DFT results

NbW2Mo2 (Cm, No. 8) was studied in DFT (r2SCAN), where its length of lattice vector a equals 13.12 Å, its unit cell dimension b equals 4.508 Å, its cell length c equals 2.762 Å, its mass per unit volume equals 13.39 g/cm^3, its ⟨dNN⟩ equals 2.729 Å and its angle β between the conventional lattice vectors a and c equals 98.02 °.
IrPtCu9Al (Imm2, No. 44) (under biaxial strain of -3% in the (001) plane) was studied in DFT-LDA, where its length of lattice vector a equals 3.552 Å, its unit cell dimension b equals 6.997 Å, its cell length c equals 11.24 Å, its mass per unit volume equals 11.72 g/cm^3, its ⟨dNN⟩ equals 2.484 Å and its minimum distance from Pt to its nearest neighbors equals 2.523 Å.
As measured, V2GeO4F2 (Pnma) has a = 9.336, b = 8.898, c = 4.912 Å (diffraction, on the paper's own axes). V2GeO4F2 (Pnma, No. 62) (under biaxial strain of -2% in the (100) plane) was studied in DFT (r2SCAN), where its length of lattice vector a equals 9.548 Å, its unit cell dimension b equals 8.686 Å, its cell length c equals 4.825 Å, its mass per unit volume equals 4.590 g/cm^3, its ⟨dNN⟩ equals 1.839 Å and its minimum distance from V to its nearest neighbors equals 1.945 Å.
KNaNiF4 (I4mm, No. 107) (+2% uniaxial strain parallel to [110]) was studied in DFT (PBEsol), where its length of lattice vector a equals 3.981 Å, its cell length c equals 12.31 Å, its mass per unit volume equals 3.352 g/cm^3, its ⟨dNN⟩ equals 2.104 Å, its minimum distance from Na to its nearest neighbors equals 2.388 Å and its longest Na–neighbour distance in the first coordination sphere equals 2.864 Å.